First-principles data

In the lab, NbN (P63/mmc) shows a volume of 10.55 Å³/atom (diffraction). Calculations on delta′-niobium nitride with r2SCAN+rVV10 yield a volume of 10.6 Å³ per atom.

Calculations on In7AlSb8 (space group F-43m) with DFT (LDA) yield a volume of 33.0 Å³ per atom.

Calculations on Cu2SiS3 (space group Imm2) with MS0 yield a volume of 17.4 Å³ per atom.

With DFT-r2SCAN, we obtain for Sc4Ir2Cu (space group R-3m) a volume of 18.6 Å³ per atom.

Calculations on Rb2VCl3F (space group Immm) (+2.4% uniaxial strain parallel to [001]) with DFT-PBEsol (remark: not the ground state) yield a volume of 24.7 Å³ per atom.

Calculations on Sc4TiNbIn6 (space group I4/mmm) with DFT-r2SCAN yield a volume of 21.1 Å³ per atom.

Calculations on NbPt3Zn2 (space group P4/mmm) with DFT-r2SCAN yield a volume of 14.8 Å³ per atom.

With DFT-PBEsol, we obtain for Y2S2Te (space group Immm) a volume of 29.1 Å³ per atom.

Experimentally, Ag (P63/mmc) has a volume of 17.81 Å³/atom (diffraction). With DFT-r2SCAN, we obtain for hcp Ag (space group P63/mmc) a volume of 17.4 Å³ per atom.

Experimentally, ScSi2 (P6/mmm) has a volume of 15.02 Å³/atom (diffraction). With DFT-HSE06, we obtain for ScSi2 (scandium disilicide) (space group Cmcm) a volume of 16.6 Å³ per atom.

Calculations on Sr2InO4 (space group I4/mmm) with DFT-PBEsol yield a volume of 15.2 Å³ per atom.

Calculations on Z-phase TaCrN (space group P4/nmm) (ε_biax = +1.5% in the (001) plane) with optB88-vdW yield a volume of 11.3 Å³ per atom.